Simulation summary

formula  space group  system  method  remark  result  experiment
Ta3Nb2CN4  P-6m2  -  vdW-DF2  doubtful: it includes the strain energy of another functional's geometry  formation energy -1.06 eV/atom  -
YScZr  P3m1, No. 156  -  PBEsol  -  lowest optical phonon at the zone centre (negative if imaginary) 60.14 cm⁻¹; resistivity from phonons at 300 K (in the basal plane) 69.56 μΩ cm; resistivity from phonons at 300 K (along c) 139.6 μΩ cm; electron-phonon coupling constant λ 0.756; electrons' mean free path at 300 K 1.857 nm  -
RbLuO2  P63/mmc, No. 194  -  PBEsol  -  volume 16.0 Å³/atom  RbLuO2 (R-3m): volume = 15.98 Å³/atom (diffraction)
ordered Sr0.5Ca0.5Br  R-3m, No. 166  -3% uniaxial strain along [1-100]  PET-OMat-S (machine-learned potential)  -  lowest optical phonon at the zone centre (negative if imaginary) 31.30 cm⁻¹  -
ScTiAg  P4/nmm, No. 129  -  HISS  -  computed band gap 0.00 eV  -
BaScMg2In2  P-3m1, No. 164  -  optB86b-vdW  -  formation energy -0.31 eV/atom  -
LuAgO  P4/nmm, No. 129  -  AM05  without LO-TO splitting  highest zone-center phonon frequency 578 cm-1  -
iron platinum  P4/nmm, No. 129  -  r2SCAN  doubtful: it relaxed to a cell whose proportions differ from the given one's by over 8%; without LO-TO splitting  highest zone-center phonon frequency 265 cm-1  -